DFT results

BaAu3In in I4mm; PBEsol (remark: without LO-TO splitting); maximum zone-center phonon frequency (no LO-TO splitting) 159 1/cm
L10 AuCu in P4/mmm, -1.6% uniaxial strain along [001]; PET-OMat-S (machine-learned potential) (remark: without LO-TO splitting); maximum zone-center phonon frequency (no LO-TO splitting) 188 1/cm
Pb$_{2}$HgSSe$_{2}$ in P3m1; r2SCAN (remark: without LO-TO splitting); maximum zone-center phonon frequency (no LO-TO splitting) 245 1/cm
Al4PAsSb2 in Pmm2; r2SCAN (remark: without LO-TO splitting); maximum zone-center phonon frequency (no LO-TO splitting) 400 1/cm
RuRhPt$_{2}$ in P4/mmm; LDA (remark: without LO-TO splitting); maximum zone-center phonon frequency (no LO-TO splitting) 219 1/cm
Cd$_{5}$S$_{2}$Se$_{3}$ in Imm2; r2SCAN (remark: without LO-TO splitting); maximum zone-center phonon frequency (no LO-TO splitting) 285 1/cm
CdPbAs$_{2}$ in I-42d; PBEsol (remark: without LO-TO splitting); maximum zone-center phonon frequency (no LO-TO splitting) 199 1/cm
A15 trivanadium silicide, -2% [110] uniaxial strain; HSE06 (remark: without LO-TO splitting); maximum zone-center phonon frequency (no LO-TO splitting) 374 1/cm
gallium germanium telluride in C2/m, +1.5% [100] uniaxial strain; r2SCAN+rVV10 (remark: without LO-TO splitting); maximum zone-center phonon frequency (no LO-TO splitting) 295 1/cm; vs measured: unstrained GaGeTe (alpha, trigonal layered, R-3m): highest zone-centre phonon = 296 cm⁻¹ (300 K, Raman scattering)
Ti$_{3}$HfCN$_{3}$ in P4mm; PBEsol (remark: without LO-TO splitting); maximum zone-center phonon frequency (no LO-TO splitting) 643 1/cm
Ba2IrNiO6 in I4/mmm, on the lattice of Sr2IrNiO6; PBEsol (remark: without LO-TO splitting); maximum zone-center phonon frequency (no LO-TO splitting) 752 1/cm
BeInAlTeSe$_{3}$ in P1, at a pressure of 6 GPa; r2SCAN+D3(BJ)-ATM (remark: without LO-TO splitting); maximum zone-center phonon frequency (no LO-TO splitting) 521 1/cm
YCo2Ge2 in I4/mmm, +3% biaxial strain in the (001) plane; BEEF-vdW (remark: without LO-TO splitting); maximum zone-center phonon frequency (no LO-TO splitting) 271 1/cm
Pb3Zn2Se5 in R3m, on the lattice of Pb3Zn2S5; r2SCAN+rVV10 (remark: without LO-TO splitting); maximum zone-center phonon frequency (no LO-TO splitting) 280 1/cm
BaO$_{3}$ in Aea2; PBEsol (remark: without LO-TO splitting); maximum zone-center phonon frequency (no LO-TO splitting) 909 1/cm
Ag$_{2}$LiGaF$_{6}$ in Fm-3m, lattice parameters set to K$_{2}$LiGaF$_{6}$ values; PBEsol (remark: without LO-TO splitting); maximum zone-center phonon frequency (no LO-TO splitting) 517 1/cm
NaNbS$_{3}$ in R-3; r2SCAN (remark: without LO-TO splitting); maximum zone-center phonon frequency (no LO-TO splitting) 414 1/cm
MgSnP$_{2}$ in I-42d, +3.6% [110] uniaxial strain, lateral dimensions fixed; r2SCAN (remark: without LO-TO splitting); maximum zone-center phonon frequency (no LO-TO splitting) 345 1/cm
Zr$_{2}$TaIr in P4$_{2}$/mmc; PET-MAD-S 1.6 (machine-learned potential) (remark: without LO-TO splitting); maximum zone-center phonon frequency (no LO-TO splitting) 257 1/cm
Ti3MoIr2 in Cmmm; r2SCAN (remark: without LO-TO splitting); maximum zone-center phonon frequency (no LO-TO splitting) 296 1/cm
Li$_{5}$Br$_{4}$F in R-3m; HSE06 (remark: without LO-TO splitting); maximum zone-center phonon frequency (no LO-TO splitting) 404 1/cm
CdZn$_{6}$S$_{7}$ in R3m, under +5.4% shear between [11-20] and [0001]; r2SCAN (remark: without LO-TO splitting); maximum zone-center phonon frequency (no LO-TO splitting) 347 1/cm
Mg$_{6}$Ga$_{2}$N in Fm-3m; LDA (remark: without LO-TO splitting); maximum zone-center phonon frequency (no LO-TO splitting) 498 1/cm
Si$_{3}$C in P-3m1, +3% [11-20] uniaxial strain, lateral dimensions fixed; CHGNet 0.3.0 (machine-learned potential) (remark: doubtful: it relaxed to a cell whose proportions differ from the given one's by over 8%; without LO-TO splitting); maximum zone-center phonon frequency (no LO-TO splitting) 645 1/cm